Computed values

Calculations on Ta2O5 (Cmmm) (-3% uniaxial strain along [100]) with GGA-PBE (remark: doubtful) yield an electron effective mass of 0.57 mₑ. With GGA-PBE, we obtain for Li2NbBiO6 (R-3) (+1.5% biaxial strain in the (0001) plane) a relative change in the (0001) interplanar spacing of -1.366 %. Calculations on VLaSe4 (P2/m) with rVV10 (remark: doubtful: it includes the strain energy of another functional's geometry) yield a ΔEf of -0.9 eV/atom. Calculations on InAl3P4 (P-43m) (+1% biaxial (001) strain at constant perpendicular cell length) with GGA-PBEsol yield a frequency of the lowest Γ-point optical mode (negative values denote imaginary frequencies) of 94.35 1/cm. With DFT-LDA, we obtain for monoclinic MnLi2O3 (at 12 GPa) a largest Mn–ligand distance in the first coordination shell of 1.864 Å and a volume strain εV of -7.436 %. Calculations on Cd5Mg3O8 (Pm) (at the lattice parameters of Mg3Zn5O8) with GGA-PBE yield a theoretical min. direct gap of 0.705 eV. With GGA-PBEsol, we obtain for Cd2Rb4CS2 (P4/mmm) (at 1.5 GPa) a mean density of states in a window of roughly ±0.2 eV centred on EF of 0.471 states/eV per atom. In the lab, Pt (Fm-3m) shows a volume of 15.08 Å³/atom (diffraction). With GFN1-xTB (tight binding), we obtain for Pt (Fm-3m) a V/N of 17 Å3/atom. With DFT-LDA, we obtain for Mg2YCSb (P4/mmm) a theoretical energy gap of 0.0 eV. Calculations on Co12TaTi3 (R-3m) ((0001)-plane biaxial strain: +2.4%) with DFT-LDA yield a V/N of 11 Å3/atom. With GLLB-SC, we obtain for Ti2N2O (Cmc2_1) ((010)-plane biaxial strain: -1.5%) an electron effective mass of 0.97 mₑ. With GGA-PBE, we obtain for ZnK6Te4 (P6_3mc) ((0001)-plane biaxial strain: -2%) a hole effective mass mh* harmonically averaged over directions of 0.879 mₑ, an E(ε) − E(0) of 3.133 meV per atom and a mean in-plane normal stress in the tension-positive convention of -0.615 GPa. With LAK, we obtain for NbTi4CrN6 (P-3m1) (remark: doubtful: it includes the strain energy of another functional's geometry) a ΔEf of -1.4 eV/atom. Calculations on MgCd3Zn4O8 (Pm) (+0.75% uniaxial strain along [001]) with GGA-PBEsol yield a unit-cell parameter a of 5.805 Å, a b of 3.339 Å, a c-axis length of 11.07 Å, a ρ of 5.811 g/cm^3, a nearest-neighbor distance averaged over all atoms of 2.016 Å and a shortest bond length from O to its first coordination sphere of 1.946 Å. Experiment gives unstrained Nb2Ba3O8 (R-3m) a volume of 17.29 Å³/atom (diffraction). With GGA-PBE, we obtain for palmierite-type Nb2Ba3O8 (R-3m) (uniaxial strain ∥ [1-100]: +4.5%) a V/N of 18 Å3/atom. With HSE, we obtain for HfCrCuSe4 (P2/m) (uniaxial strain ∥ [001]: -1%) a magnetization M of 0.4 μB/atom.